GGA-PBE run on Li₄NbO₄ (I4/m, No. 87) finished: cell volume per atom = 11.1 Å³/atom
PBEsol+D3(BJ)+SOC run on NaCl-type HgS finished: cell volume per atom = 19.6 Å³/atom [lab value: HgS (F-43m): volume 25.05 Å³/atom (diffraction)]
GGA-PBE run on CGeSn₂ (Cm, No. 8) finished: cell volume per atom = 22.4 Å³/atom
GGA-PBE run on HgMgTe₅Zn₃ (R3m, No. 160) finished: cell volume per atom = 31.9 Å³/atom
GGA-PBE run on Co₇Er₄Li₄Ni₃ (R3̄m, No. 166) finished: cell volume per atom = 14.3 Å³/atom
PET-OMat-S (machine-learned potential) run on PdPtSi₂ (P2₁/m, No. 11), under uniaxial strain of -1.5% in the [010] direction finished: cell volume per atom = 15.2 Å³/atom
PET-MAD-S 1.6 (machine-learned potential) run on CdMgTe₂ (P3m1, No. 156), +0.8% isotropic strain within the (0001) plane finished: cell volume per atom = 34.8 Å³/atom
PET-OMAD-S (machine-learned potential) run on GeN₈SiSn₄ (Pm, No. 6) finished: cell volume per atom = 14.8 Å³/atom
SevenNet-0 (machine-learned potential) run on Nb₃O₈Ru (R3̄, No. 148) finished: cell volume per atom = 10.9 Å³/atom
AM05 run on BaRu2P2 (I4/mmm) finished: cell volume per atom = 19.3 Å³/atom
rigid-ion Morse (force field) run on MgO (R3̄m, No. 166), +1.5% isotropic strain within the (0001) plane finished: cell volume per atom = 9.8 Å³/atom [lab value: unstrained MgO (Fm-3m): volume 9.34 Å³/atom (296 K, diffraction)]
rev-vdW-DF2 run on cubic O₃PbTi, under 5 GPa finished: cell volume per atom = 12.0 Å³/atom [lab value: O3PbTi (P4mm) at ambient pressure: volume 12.63 Å³/atom (diffraction)]